Crystal  Space group  System  measured  Functional  Remark  Result
thortveitite-type scandium pyrogermanate  -  Sn substituting for Sc, 1/6 substitution  -  DFT (PBEsol)  -  calculated max. energy gap near E_F 2.166 eV; calculated energy of the lowest unoccupied state relative to the highest occupied state 0.000 eV
Ge₆SSe₃Te₂  P3m1, trigonal  -  -  mTASK  -  calculated max. energy gap near E_F 0.837 eV; calculated energy of the lowest unoccupied state relative to the highest occupied state 0.837 eV
ZrSi₂C₃  Pmm2, orthorhombic  -  -  r2SCAN meta-GGA  -  calculated max. energy gap near E_F 0.300 eV; calculated energy of the lowest unoccupied state relative to the highest occupied state 0.300 eV
GdCsS₂  R-3m, rhombohedral  Ba substituting for Cs, 1/7 substitution  -  HSE06 hybrid DFT  -  calculated max. energy gap near E_F 2.586 eV; calculated energy of the lowest unoccupied state relative to the highest occupied state 0.000 eV
ordered ZnSe₀.₈Te₀.₂  Imm2, orthorhombic  neutral Li in an interstitial position, periodic cell with 30 atoms  -  HSE06 hybrid DFT  -  calculated max. energy gap near E_F 1.904 eV; calculated energy of the lowest unoccupied state relative to the highest occupied state 0.000 eV
Mg2SiO4  Cmc21  Nb substituting for Si, 1 in 6  undoped Mg2SiO4 (Pnma): optical gap = 8.4 eV (optical absorption and reflectivity)  r2SCAN0  -  calculated max. energy gap near E_F 4.018 eV; calculated energy of the lowest unoccupied state relative to the highest occupied state 4.018 eV; net spin magnetic moment per cell 1 μB; largest single-site spin moment (m_max) 0.480 μB
cobalt metagermanate (CoGeO₃)  C2/c, monoclinic  Ga substituting for Ge, 1/8 substitution  -  r2SCAN0  doubtful  calculated max. energy gap near E_F 2.038 eV
Au₂K₃CsSb₂  Pm, monoclinic  neutral K interstitial, periodic cell with 32 atoms  -  HSE06 hybrid DFT  -  calculated max. energy gap near E_F 1.250 eV; calculated energy of the lowest unoccupied state relative to the highest occupied state 0.000 eV